Calculated properties

Ba$_{4}$PdP$_{2}$ (space group No. 122), substitutional cobalt impurity at the palladium site (Co$_\text{Pd}$), 1 of 4 replaced; r²SCAN (remark: doubtful); energy of substitution: 2.79 eV
PtIn$_{5}$(110) (space group No. 140), 10.5-Å-thick slab; HISS; vacuum work function: 4.11 eV
Ga2PAs (space group Pmc21); r²SCAN; elastic Debye temperature θ$_{D}$: 393.5 K
BaAlP$_{2}$O$_{8}$ (space group No. 164); r²SCAN; lattice parameter a: 5.068 Å; c-axis lattice parameter: 7.290 Å
SrMg$_{2}$Sn$_{4}$ (space group No. 2), neutral magnesium vacancy (V$_\text{Mg}$), relative to the pure elements, supercell of 28 atoms; BLYP (remark: doubtful: it includes the strain energy of another functional's geometry); ΔE$_{f}$: 0.11 eV
AgIn$_{2}$Te$_{3}$I (space group No. 1), neutral tellurium vacancy (V$_\text{Te}$) (next to 3 In), 28-atom supercell; PBEsol; average outward movement of the atoms coordinating the defect site: -0.553 Å; greatest distance moved by any host atom: 1.034 Å
Cu2Al3 (space group P-3m1); r²SCAN; lattice parameter a: 4.100 Å; c-axis lattice parameter: 4.992 Å; ρ: 4.753 g/cc; average nearest-neighbor distance: 2.457 Å; shortest interatomic distance: 2.447 Å [experiment: a = 4.106, c = 5.094 Å (powder)]
Cu$_{2}$GeSeTe$_{2}$ (space group No. 44); SCAN+rVV10 (remark: doubtful: it includes the strain energy of another functional's geometry); formation energy from the elements: -0.12 eV atom⁻¹
Rb$_{3}$As$_{2}$ (space group No. 15); r²SCAN+SOC; mean density of states in a window of roughly ±0.2 eV centred on E$_{F}$: 1.064 states/eV per atom
VTaO$_{4}$(010) (space group No. 14), 7.0-Å-thick slab; r²SCAN; electron affinity: 5.12 eV
SrBiO$_{2}$Cl (space group No. 11), neutral chlorine self-interstitial (Cl$_\text{i}$), 30-atom supercell; HSE06; calculated largest spacing between adjacent energy levels near the Fermi level: 3.627 eV; calculated ε(lowest unoccupied) − ε(highest occupied): 1.010 eV; M$_{tot}$ per cell: 1 μ_B; largest local spin magnetic moment μ$_{spin}$: 0.178 μ_B [experiment: undoped SrBiO2Cl (Cmcm): band gap 3.5 eV (powder)]
LaPd$_{8}$In$_{2}$(010) (space group No. 2), 18.5-Å-thick slab; r²SCAN+SOC; vacuum work function: 4.53 eV
Nb$_{2}$Pt (space group No. 129); MACE-MPA-0 (machine-learned potential); isotropic shear modulus μ (Hill approximation): 72.67 GPa; E$_{Hill}$: 194.9 GPa; elastic constant C$_{11}$: 294.8 GPa; elastic constant C$_{12}$: 181.0 GPa; elastic constant C$_{13}$: 143.3 GPa; elastic constant C$_{33}$: 318.4 GPa
Fe$_{2}$Pt$_{2}$Ni$_{3}$ (space group No. 139); PET-OMat-S (machine-learned potential) (remark: without LO-TO splitting); ω$_{max}$(Γ): 271 cm^-1
Ta$_{2}$FeB$_{2}$ (space group No. 127), substitutional carbon impurity at the boron site (C$_\text{B}$), 1 of 12 replaced; PBEsol+DMFT; highest long-lived on-site d-electron moment in the paramagnetic (PM) phase: 1.714 μ_B; maximum equal-time d-shell moment: 2.199 μ_B
Ga$_{3}$Al$_{2}$P$_{2}$As$_{3}$ (space group No. 5), substitutional iron impurity at the gallium site (Fe$_\text{Ga}$) (next to 3 As and 1 P), 1 of 9 replaced; PBEsol (remark: doubtful: the moment doesn't fit the electron count, so bands are partly filled on this k-mesh); M$_{tot}$ per cell: 4.778 μ_B; largest local spin magnetic moment μ$_{spin}$: 3.200 μ_B
Cd$_{5}$OS$_{4}$(100) (space group No. 119), 4.1-Å-thick slab; PBEsol (remark: doubtful: the cells may differ in a second way, such as a distortion that only some of them made, so their differences needn't come from the stated change); ionisation energy: 5.70 eV
TiAlCl$_{6}$ (space group No. 148); MACE-MPA-0 (machine-learned potential); isotropic shear modulus μ (Hill approximation): 25.25 GPa; E$_{Hill}$: 58.93 GPa; elastic constant C$_{11}$: 53.88 GPa; elastic constant C$_{12}$: 3.67 GPa; elastic constant C$_{13}$: 21.34 GPa; elastic constant C$_{33}$: 78.83 GPa
V$_{2}$IrCoGe$_{2}$ (space group No. 6), substitutional ruthenium impurity at the iridium site (Ru$_\text{Ir}$) (site 3 of 4), 1 of 8 replaced; PET-OMat-S (machine-learned potential); energy of substitution: 0.84 eV
Y2Sc2BBr5 (space group C2/m), neutral Y-on-Sc antisite, 30-atom cell, from the pure elements; PBEsol; ΔE$_{f}$: -0.14 eV
SrPt$_{2}$InSb(100) (space group No. 11), 9.4-Å-thick slab; r²SCAN+SOC (remark: doubtful: it includes the strain energy of another functional's geometry); surface energy σ: 0.78 J m⁻²
CdIn$_{4}$As$_{4}$Se(11$\bar{2}$0) (space group No. 160), 8.6-Å-thick slab; r²SCAN+rVV10; calculated minimum direct band gap: 1.193 eV
Hf$_{3}$C$_{2}$ (space group No. 12); PBEsol; cell volume per atom: 14.6 Å³ per atom
LaScPd2Ga2 (space group P-3m1), (10-10) surface, 15.4 Å film; PBEsol; vacuum work function: 4.37 eV
CaHfGeO$_{5}$ (space group No. 15), substitutional chlorine impurity at the oxygen site (Cl$_\text{O}$) (site 1 of 3), 1 of 20 replaced; r²SCAN+rVV10; energy of substitution: 4.54 eV
Ra2ScPtO6 (space group Fm-3m), Ni substituting for Pt, 1 in 4; HSE06; spin polarization near E$_{F}$: -86.07 %; M$_{tot}$ per cell: 4 μ_B; largest local spin magnetic moment μ$_{spin}$: 0.446 μ_B
Heusler ZrNi$_{2}$Ga(110) (space group No. 225), 10.7-Å-thick slab; rev-vdW-DF2; mean density of states in a window of roughly ±0.2 eV centred on E$_{F}$: 0.666 states/eV per atom
Be$_{2}$Si$_{2}$P$_{3}$As (space group No. 5), substitutional tin impurity at the silicon site (Sn$_\text{Si}$), 1 of 16 replaced; HSE06; energy of substitution: 0.81 eV
HfS$_{2}$, substitutional zirconium impurity at the hafnium site (Zr$_\text{Hf}$) in a sheet, 1 of 16 replaced; HSE06; calculated largest spacing between adjacent energy levels near the Fermi level: 1.889 eV; calculated ε(lowest unoccupied) − ε(highest occupied): 1.889 eV
ZrInSeS (space group No. 160), substitutional niobium impurity at the zirconium site (Nb$_\text{Zr}$), 1 of 7 replaced; rev-vdW-DF2 (remark: doubtful: it includes the strain energy of another functional's geometry); energy of substitution: 1.67 eV
SrO$_{3}$(100) (space group No. 41), 11.7-Å-thick slab; HSE06; average nearest-neighbor distance: 1.694 Å; film thickness (nucleus to nucleus): 10.38 Å; shortest interatomic distance: 1.419 Å
Rb$_{2}$Se$_{2}$O$_{7}$ (space group No. 15), substitutional phosphorus impurity at the oxygen site (P$_\text{O}$) (site 1 of 4), 1 of 28 replaced; PBEsol; M$_{tot}$ per cell: 1 μ_B; largest local spin magnetic moment μ$_{spin}$: 0.491 μ_B